Computed values

Crystal & Symmetry & Case & Method & Remark & Result & observed \\
\hline
SrBaSe2O8 & R-3, no. 148 & - & r²SCAN & - & harmonic average of the effective mass of holes over crystal directions 2.824 m_0 & - \\
Zn2InN & R-3m & - & PBEsol & without LO-TO splitting & highest optical phonon frequency at Γ 335 cm⁻¹ & - \\
tetragonal SnGaZn$_{2}$Pd$_{4}$ & P4/mmm & - & PBEsol & - & ρ(300 K) 16.7 μΩ cm & - \\
cubic AlCuIrTa & F-43m & - & LDA & - & cell volume per atom 14.0 A^3/atom & - \\
orthorhombic RhRu$_{2}$LaB$_{2}$ & Cmmm & - & PBEsol & - & bulk modulus K 226 GPa & - \\
L12 Ir$_{3}$V & - & +3% axial strain in the [001] direction & WC & doubtful & energy difference ΔE with respect to the unstrained lattice 15.55 meV per atom & - \\
monoclinic Ag$_{3}$SiF$_{7}$ & Cm & - & PBEsol & without LO-TO splitting & highest optical phonon frequency at Γ 696 cm⁻¹ & - \\
orthorhombic ordered Mg$_{0.5}$Zn$_{0.5}$Te & Pmc2$_{1}$ & +2.4% (100) biaxial strain & OFR2 & - & energy difference ΔE with respect to the unstrained lattice 8.213 meV per atom; ⟨σ$_{∥}$⟩ (tension positive) 1.925 GPa & - \\
tetragonal KMg$_{4}$SbBi$_{2}$ & P4/mmm & +1.6% axial strain in the [001] direction & HSE06 & - & cell volume per atom 31.9 A^3/atom & - \\
tetragonal Au$_{2}$IrMg$_{3}$ & P4/mmm & - & r²SCAN & - & lowest zone-centre optic mode frequency (negative when imaginary) 59.03 cm⁻¹ & - \\
orthorhombic ordered BaSe$_{0.25}$Te$_{0.75}$ & Cmmm & - & PBEsol & - & enthalpy of formation -1.85 eV/atom & - \\
YHSSe & P21/m & - & mTASK & - & conduction-band effective mass 1.36 m_0 & - \\
Mg2PN3 & Cmc21 & -1% uniaxial strain along [001] & r²SCAN+D3(BJ) & - & lowest zone-centre optic mode frequency (negative when imaginary) 247.0 cm⁻¹; ⟨ε$_{∞}$⟩ 3.955; long-wavelength index of refraction (isotropic average) 1.989 & - \\
orthorhombic RuMn$_{3}$Y$_{2}$Si$_{4}$ & C222 & - & HISS & doubtful & mixing energy relative to YMn$_{2}$Si$_{2}$ and YRu$_{2}$Si$_{2}$ in the I4/mmm structure 17.33 meV per atom & - \\
tetragonal Pd$_{2}$YB$_{2}$C & I4/mmm & - & PET-OMat-S (machine-learned potential) & - & cell volume per atom 12.8 A^3/atom & - \\
tetragonal LiCo$_{5}$ & P4/mmm & - & PBEsol & - & bulk modulus K 138 GPa & - \\
monoclinic Mg$_{6}$Ca$_{3}$SrBa$_{2}$ & C2/m & - & optB88-vdW & doubtful: it includes the strain energy of another functional's geometry & mixing energy relative to BaCaMg$_{2}$ and SrCaMg$_{2}$ in the P4/mmm structure 0.989 meV per atom & - \\
tetragonal Au$_{2}$RhSc & P4/mmm & - & PET-MAD-S 1.6 (machine-learned potential) & - & elastic modulus C$_{44}$ 78.50 GPa; Poisson's ratio from the Hill-averaged bulk and shear moduli 0.340; aggregate compressional wave velocity V$_{P}$ 3.887 km s⁻¹; speed of sound (shear waves, polycrystal) 1.913 km s⁻¹; θ$_{D}$ from elastic constants 250.4 K & - \\
hexagonal AlB$_{2}$ & P6/mmm & +1% axial strain in the [0001] direction & HSE06 & - & cell volume per atom 8.5 A^3/atom & - \\
tetragonal Al$_{2}$GaN$_{3}$ & I-4m2 & -3% axial strain in the [001] direction & PBE0 & - & theoretical band-gap energy 5.22 eV & Al2GaN3 (alloy, P63mc): band gap 4.87 eV (film, optical transmittance and reflectance) \\
tetragonal Ca$_{2}$K$_{2}$AsP & P-4m2 & - & HSE06 & - & theoretical lowest direct band-gap energy E$_{dir}$ 2.069 eV & - \\
tetragonal Sn$_{2}$Ag$_{2}$Ba & I4/mmm & -0.75% (100) biaxial strain & PET-OMAD-S (machine-learned potential) & - & cell volume per atom 25.8 A^3/atom & unstrained Sn2Ag2Ba (I4/mmm): volume 26.26 Å³/atom (diffraction) \\
Sr3Ti2SnO9 & P-3m1 & -1.2% uniaxial strain along [11-20] & r²SCAN & - & energy difference ΔE with respect to the unstrained lattice 1.560 meV per atom; applied uniaxial stress (σ > 0 for tension) -3.363 GPa & - \\
cubic RhPt$_{3}$ & Pm-3m & under 4 GPa pressure & HSE12s+SOC & - & lowest zone-centre optic mode frequency (negative when imaginary) 135.7 cm⁻¹ & - \\
trigonal In$_{2}$B$_{4}$As$_{3}$N$_{3}$ & P3m1 & - & LDA & - & cell volume per atom 11.9 A^3/atom & - \\
CaZnBi & I4/mmm & - & PBEsol & - & cell volume per atom 25.2 A^3/atom & - \\
LaAl2Ge2 & P-3m1 & - & SevenNet-0 (machine-learned potential) & - & cell volume per atom 22.9 A^3/atom & volume 22.43 Å³/atom (diffraction) \\
rhombohedral Bi$_{2}$Pb$_{3}$Se$_{6}$ & R-3m & - & rev-vdW-DF2 & - & cell volume per atom 30.1 A^3/atom & - \\
As2OSeS & P1 & -2.4% biaxial strain in the (010) plane, other dimensions held & rVV10 & - & theoretical band-gap energy 0.47 eV & - \\
Fe2PtPd & P4/mmm & +0.8% biaxial strain in the (001) plane & EAM (force field) & - & energy difference ΔE with respect to the unstrained lattice 0.513 meV per atom; ⟨σ$_{∥}$⟩ (tension positive) 0.735 GPa & - \\
trigonal Ag$_{2}$CuLi$_{3}$At$_{6}$ & P31m & - & HSE06 & - & cell volume per atom 36.4 A^3/atom & - \\
trigonal Pb$_{2}$BaS$_{3}$ & P-3m1 & - & HSE06 & doubtful & harmonic average of the effective mass of holes over crystal directions 0.321 m_0 & - \\